Simulation summary

trigonal W₃MoSe₇Te [P3m1, #156] was studied in GFN1-xTB (tight binding), where its calculated band gap equals 0.81 eV.
Within HSE06@PBE, CaCl2 [Fm-3m] (+2.25% shear strain between [110] and [001]) is found to have a calculated band gap of 6.41 eV. In the lab, unstrained CaCl2 (Pnnm) shows a band gap of 10.5 eV (single crystal, XPS and quantum yield).
CoNiGeSi [P21] (-2.4% uniaxial strain along [100]) was studied in PBE, where its calculated band gap equals 0.00 eV.
Ba2TiTaO6 [P4/mmm] (+2% biaxial strain in the (001) plane) was studied in PBE, where its calculated band gap equals 0.00 eV.
Within HSE06@PBE, monoclinic TaNbO₅ [Pm, #6] is found to have a calculated band gap of 3.60 eV.
orthorhombic WHfSi₂O₈ [Imm2, #44] (+2% biaxial (001) strain at constant perpendicular cell length) was studied in HSE06@PBE, where its calculated band gap equals 1.37 eV.
Within HSEsol, CsKPtF6 [F-43m] is found to have a calculated band gap of 4.96 eV.
Within PBE0, monoclinic TiSiN₂O [Cc, #9] (pressurized to 4 GPa) is found to have a calculated band gap of 4.76 eV.
Within WC, cubic SrTiO3 [Pm-3m] (at 2 GPa) is found to have a calculated band gap of 1.82 eV. As measured, SrTiO3 (Pm-3m) at ambient pressure has a band gap of 3.2 eV (powder, photoelectrochemical photocurrent spectrum).
orthorhombic HfTaNb₂C₄ [Cmmm, #65] (pressurized to 4.5 GPa) was studied in r²SCAN, where its calculated band gap equals 0.00 eV.
Within GLLB-SC, a sheet of SnBiSbTe4 (-1.5% biaxial strain in its plane) is found to have a calculated band gap of 1.25 eV.
ZrSSe [P3m1] was studied in r2SCAN+rVV10, where its calculated band gap equals 0.91 eV. When ZrSSe (P-3m1) is measured, the band gap is 1.46 eV (single crystal, n-type, approximate).
Within PBE, rhombohedral ScAlO₃ [R3c, #161] is found to have a calculated band gap of 4.78 eV.
Within PBEsol, wurtzite InAs ((0001) in-plane biaxial strain of -0.5%) is found to have a calculated band gap of 0.00 eV. Experimentally, InAs (wurtzite, P63mc) has a band gap of 0.44 eV (nanostructure, 300 K, polarized photocurrent spectroscopy).
Within LDA, hexagonal K₂SeO [P6₃mc, #186] (+1.6% uniaxial deformation along [0001]) is found to have a calculated band gap of 0.72 eV.
monoclinic RbAgAu₆S₄ [Cm, #8] (+2% uniaxial deformation along [010]) was studied in PBE+D3, where its calculated band gap equals 0.82 eV.
rhombohedral MgO₂ [R-3m, #166] (applied [1-100]–[0001] shear of +1.8%) was studied in PBEsol, where its calculated band gap equals 2.38 eV. Measurements on MgO2 (Pa-3) find an optical gap of 4.41 eV (nanostructure, UV-Vis absorption).
A freestanding sheet of NiCl₂ (strained -1.2% along both in-plane axes) was studied in PBEsol, where its calculated band gap equals 0.94 eV.
tetragonal YPO₄ (applied [100]–[001] shear of +2.25%) was studied in HSE06@PBE, where its calculated band gap equals 7.98 eV. As measured, unstrained YPO4 (I41/amd) has an optical gap of 8.55 eV (powder, 7 K, exciton peak in VUV luminescence excitation spectrum).
Li6NbAsO8 [P2] was studied in HSE06@PBE, where its calculated band gap equals 5.18 eV.
HfZrTi2O8 [P2] was studied in r2SCAN0, where its calculated band gap equals 5.50 eV.
Within PBE, Cu3AgBr4 [P-43m] is found to have a calculated band gap of 0.39 eV.
Within PBEsol, C14 TiZn₂ [P6₃/mmc, #194] ((0001) in-plane biaxial strain of -3%) is found to have a calculated band gap of 0.00 eV.
rhombohedral NaYbS₂ [R-3m, #166] (-2% uniaxial deformation along [0001]) was studied in HSE06 (remark: 4f levels left out), where its calculated band gap equals 3.31 eV. Measurements on unstrained NaYbS2 (R-3m) find an optical gap of 2.7 eV (roughly, at an unstated temperature, by optical absorption).
Within LDA (VWN), hcp Pd (starting from hexagonal close packing) is found to have a calculated band gap of 0.00 eV. Measurements on Pd (phase not stated) find a band gap of 0 eV (a metal, no gap).
Within GFN1-xTB (tight binding), orthorhombic WMo₃Se₈ [Pmm2, #25] (-3.6% biaxial (010) strain at constant perpendicular cell length) (remark: doubtful: it relaxed to a cell whose proportions differ from the given one's by over 8%) is found to have a calculated band gap of 1.04 eV.
Within PBEsol, RuCoPtSi6 [Imm2] (+1.5% biaxial strain in the (100) plane, other dimensions held) is found to have a calculated band gap of 0.00 eV.
Within PBE0@PBE, rhombohedral PbNb₂O₆ [R3, #146] ((0001) in-plane biaxial strain of +1.5%) is found to have a calculated band gap of 5.13 eV.
rutile SnO₂ [P4₂/mnm, #136] was studied in GW (G0W0 from PBE), where its calculated band gap equals 2.40 eV. As measured, it has a band gap of 3.6 eV (bulk).
Within PBEsol, tetragonal Sr₂TiRuO₆ [P4/mmm, #123] ((001) in-plane biaxial strain of +0.8%) is found to have a calculated band gap of 0.00 eV.
rhombohedral In₂Ga₃PAs₄ [R3m, #160] (pressurized to 6 GPa) was studied in HSE06, where its calculated band gap equals 1.29 eV.
Within PBEsol, tetragonal Ba₃In₂O₅Cl₂ [I4/mmm, #139] is found to have a calculated band gap of 1.65 eV.